Calculated properties

With PET-OMAD-S (machine-learned potential), we obtain for orthorhombic La2CuAuZn4Ge2 (Amm2) an energy of formation of -0.53 eV/atom. Calculations on hexagonal SrMgGa4 (P6/mmm) with MS1 yield an energy of formation of -0.36 eV/atom. Calculations on Cd3SeTe2 (P63mc) with WC yield an energy of formation of -0.43 eV/atom. Calculations on orthorhombic Cu2CdZrS2Se2 (Fmm2) with SevenNet-0 (machine-learned potential) yield an energy of formation of -0.66 eV/atom. With r²SCAN, we obtain for TiIrSi2 (Pmn21) an energy of formation of -0.61 eV/atom. Calculations on monoclinic InPS2Se2 (C2) with LDA yield an energy of formation of -0.35 eV/atom. Calculations on tetragonal AgCuZnSiSe4 (I-4) with rev-vdW-DF2 (remark: doubtful: it includes the strain energy of another functional's geometry) yield an energy of formation of -0.34 eV/atom. Calculations on tetragonal LiAgB2S4 (I-4) with HSE06 yield an energy of formation of -0.61 eV/atom. With HSE06, we obtain for LaZnAl (P4/nmm) an energy of formation of -0.42 eV/atom. Calculations on tetragonal BaMg2CdGa (I4mm) with r²SCAN yield an energy of formation of -0.31 eV/atom. Calculations on orthorhombic BaSeBr (Immm) with PBEsol yield an energy of formation of -1.89 eV/atom. With PBEsol, we obtain for tetragonal Ti3Pd2Zn (P4mm) an energy of formation of -0.46 eV/atom. With r²SCAN, we obtain for hexagonal Zn2Y (P6/mmm) an energy of formation of -0.45 eV/atom. Measurements on Zn2Y (Imma) find a formation enthalpy of -143.8 kJ/mol, or -0.4968 eV/atom (powder, 298 K, zinc vapour pressure by dew point). With PET-OMat-S (machine-learned potential), we obtain for orthorhombic C3Ge3Si2 (Pmm2) an energy of formation of 0.35 eV/atom. Calculations on tetragonal Pd5InSb (P4/mmm) with PET-OMat-S (machine-learned potential) yield an energy of formation of -0.48 eV/atom. With optB88-vdW, we obtain for HfSSe (P-3m1) (remark: doubtful: it includes the strain energy of another functional's geometry) an energy of formation of -1.63 eV/atom. With PET-OMat-S (machine-learned potential), we obtain for hexagonal TaPdS2 (P-6m2) an energy of formation of -0.76 eV/atom. Calculations on tetragonal CuRh3 (P4/mmm) with r²SCAN yield an energy of formation of 0.04 eV/atom. With PBEsol, we obtain for TaTiWMo (F-43m) an energy of formation of -0.07 eV/atom. With LDA, we obtain for monoclinic SnGeSi2O8 (C2/m) an energy of formation of -2.50 eV/atom. With r²SCAN, we obtain for Cd5S3SeTe (R3m) an energy of formation of -0.73 eV/atom. With LDA, we obtain for tetragonal In2SiS (I-42d) (remark: doubtful: it includes the strain energy of another functional's geometry) an energy of formation of -0.18 eV/atom. With PBEsol+D3(BJ), we obtain for MgK2ZnH6 (Fm-3m) an energy of formation of -0.24 eV/atom. Calculations on triclinic CsSiSe3 (P-1) with HSE06 yield an energy of formation of -0.83 eV/atom.